{"compound": "monoclinic ordered Mg0.5Zn0.5O", "space_group": "#12", "method": "revPBE", "calculated direct band gap [eV]": 2.636, "measured": "Mg0.5Zn0.5O (alloy, P63mc): band gap = 4.5 eV (film)"}
{"compound": "Cu3In2AlO6", "space_group": "C2/m", "system": "+2% biaxial strain in the (001) plane", "method": "PBEsol", "unit cell dimension a [Å]": 11.78, "lattice parameter b [Å]": 3.199, "length of lattice vector c [Å]": 9.183, "ρ [g cm⁻³]": 5.944, "average nearest-neighbour interatomic distance [Å]": 1.910, "min. Al–1NN distance [Å]": 1.904}
{"compound": "monoclinic CoNi2Pt", "space_group": "#10", "method": "SevenNet-l3i5 (machine-learned potential)", "volume [Å3/atom]": 12}
{"compound": "trigonal Al3Pt2", "space_group": "#164", "method": "r2SCAN", "volume [Å3/atom]": 16}
{"compound": "orthorhombic ordered SrHf0.5Ti0.5O3", "space_group": "#25", "system": "-1.2% (001) biaxial strain", "method": "SevenNet-0 (machine-learned potential)", "elastic strain energy [meV/atom]": 3.738, "avg. in-plane stress (+ = tension) [GPa]": -3.659}
{"compound": "trigonal ordered InSe0.75S0.25", "space_group": "#156", "method": "r²SCAN+D3(BJ)", "volume [Å3/atom]": 29}
{"compound": "orthorhombic AuCaLaSi3", "space_group": "#38", "method": "r2SCAN", "enthalpy of formation [eV atom⁻¹]": -0.7}
{"compound": "trigonal ordered CdS0.5Se0.5", "space_group": "#156", "system": "+2.25% (0001) biaxial strain", "method": "PBE+D3(BJ)", "minimum optical phonon frequency ω_min at the Γ point (imaginary modes negative) [cm^-1]": 33.37}
{"compound": "orthorhombic O6PbSrTi2", "space_group": "#25", "method": "r2SCAN", "volume [Å3/atom]": 12}
{"compound": "delta-TiCu", "space_group": "P4/mmm", "method": "WC", "electronic DOS in a window of about ±0.2 eV centered on the Fermi energy [states/eV per atom]": 1.128, "average vF [10⁵ m/s]": 4.060}
{"compound": "NiCo2TiAl2", "space_group": "P-4m2", "method": "PBEsol", "ρ [g cm⁻³]": 5.375, "average nearest-neighbour interatomic distance [Å]": 2.332, "unit cell dimension a [Å]": 3.780, "length of lattice vector c [Å]": 12.04, "mean distance d_avg of the 10 nearest atoms from the Ti site [Å]": 2.587}
{"compound": "hexagonal BCIr", "space_group": "#186", "method": "LAK", "electronic DOS in a window of about ±0.2 eV centered on the Fermi energy [states/eV per atom]": 0.391}
{"compound": "trigonal FeMnNi", "space_group": "#156", "method": "PET-OMat-S (machine-learned potential)", "remark": "without LO-TO splitting", "top zone-centre optical mode [cm^-1]": 278}
{"compound": "tetragonal AlCuNbNi", "space_group": "#99", "method": "PBE", "in-plane ρλ product [10⁻¹⁶ Ω m²]": 5.896, "ρλ along the c-axis [10⁻¹⁶ Ω m²]": 10.35}
{"compound": "hexagonal rhenium ditelluride (ReTe2)", "space_group": "#194", "method": "revPBE", "electronic DOS in a window of about ±0.2 eV centered on the Fermi energy [states/eV per atom]": 0.889}
{"compound": "rock-salt lead sulfide", "system": "+1.6% uniaxial deformation along [001]", "method": "PET-MAD-S 1.6 (machine-learned potential)", "elastic strain energy [meV/atom]": 2.466, "stress along the uniaxial loading direction (positive for tension) [GPa]": 1.810}
{"compound": "orthorhombic N6Nb2Ti3V", "space_group": "#38", "method": "PET-OMat-S (machine-learned potential)", "volume [Å3/atom]": 10}
{"compound": "HfN", "space_group": "P63/mmc", "method": "PBE", "volume [Å3/atom]": 12, "measured": "HfN (Fm-3m): volume = 11.53 Å³/atom (diffraction)"}
{"compound": "orthorhombic ordered Sn0.25Ge0.25Si0.5O2", "space_group": "#71", "system": "+3% shear, axes [001] and [100]", "method": "HSE06", "calculated band gap Eg [eV]": 4.4}
{"compound": "InAl2Sb3", "space_group": "P3m1", "method": "PBE0", "calculated direct band gap [eV]": 1.752}
{"compound": "NiCu", "space_group": "Cmmm", "system": "at 3 GPa", "method": "WC", "volume [Å3/atom]": 11}
{"compound": "MnNiCl4", "space_group": "Cmmm", "system": "+2.25% shear strain between [001] and [010]", "method": "PW91", "largest atomic spin magnetic moment [μB]": 4.188, "elastic strain energy [meV/atom]": 0.882, "shear component of the stress tensor [GPa]": 0.635}
{"compound": "monoclinic N8TeWZn6", "space_group": "#6", "system": "-1.2% uniaxial deformation along [001]", "method": "PBEsol", "elastic strain energy [meV/atom]": 1.070, "stress along the uniaxial loading direction (positive for tension) [GPa]": -2.146}
{"compound": "α-germanium monosulfide", "method": "r²SCAN+rVV10", "volume [Å3/atom]": 21, "measured": "volume = 20.48 Å³/atom (diffraction)"}
{"compound": "tetragonal barium iron tantalate (Ba2FeTaO6)", "space_group": "#123", "method": "vdW-DF-cx", "remark": "not the ground state", "calculated band gap Eg [eV]": 0.0}
{"compound": "SnC7", "space_group": "P-43m", "method": "GFN1-xTB (tight binding)", "volume [Å3/atom]": 8}
{"compound": "Ga2SeS", "space_group": "R3m", "method": "PBE+D3(BJ)", "enthalpy of formation [eV atom⁻¹]": -0.6}
{"compound": "L12 TiZn3", "method": "PET-OMat-S (machine-learned potential)", "minimum optical phonon frequency ω_min at the Γ point (imaginary modes negative) [cm^-1]": 141.1}
{"compound": "rhombohedral CaO8V4", "space_group": "#166", "method": "r2SCAN", "largest atomic spin magnetic moment [μB]": 1.548}
{"compound": "orthorhombic Co2NiRh", "space_group": "#25", "method": "PET-OMat-S (machine-learned potential)", "volume [Å3/atom]": 12}
{"compound": "zinc-blende gallium phosphide", "space_group": "#216", "method": "PBE", "volume [Å3/atom]": 21, "measured": "volume = 20.24 Å³/atom (diffraction)"}
{"compound": "tetragonal BC2Ta3", "space_group": "#139", "system": "pressure: 16 GPa", "method": "PBE", "volume [Å3/atom]": 11}